With PET-OMat-S (machine-learned potential), we obtain for La2ScFeO6 (Pm) a Hill shear modulus of 38.65 GPa, a Young's modulus E in the Hill approximation of 101.1 GPa, a Poisson's ratio (Voigt–Reuss–Hill average) of 0.308, a longitudinal sound speed in the polycrystalline material of 5.289 km s⁻¹, a shear sound speed (polycrystalline) of 2.786 km s⁻¹ and a Debye temperature from elastic constants of 369.4 K.

Calculations on NaTa3O8 (Pmmn) with GGA-PBEsol yield a bulk modulus B of 68 GPa.

With SCAN, we obtain for Pd (Fm-3m) a volume per atom of 15 Å^3/atom. As measured, it has a volume of 14.75 Å³/atom (diffraction).

With PBE+D3(BJ), we obtain for Al₄Te₂SeS (P3m1, #156) a volume per atom of 26 Å^3/atom.

With GGA-PBE, we obtain for GaAl₅As₆ (Pmm2, #25) (uniaxially strained by +1% along [010]) a theoretical direct band gap of 1.410 eV.

Calculations on α-GaN (in the unit cell of AlN) with DFT-LDA yield a bulk modulus B of 301 GPa. Experiment gives unstrained GaN (hexagonal, P63mc) a bulk modulus of 188 GPa.

With DFT-LDA, we obtain for LaScO₃ (R-3c, #167) (under 2 GPa pressure) a CBM effective mass of 1.04 m₀.

With GGA-PBEsol, we obtain for In2PSb (R3m) (+3% shear strain between [1-100] and [11-20]) a mean nearest-neighbor separation of 2.634 Å, a smallest first-neighbour distance of phosphorus of 2.537 Å and a longest P–neighbour distance in the first coordination sphere of 2.649 Å.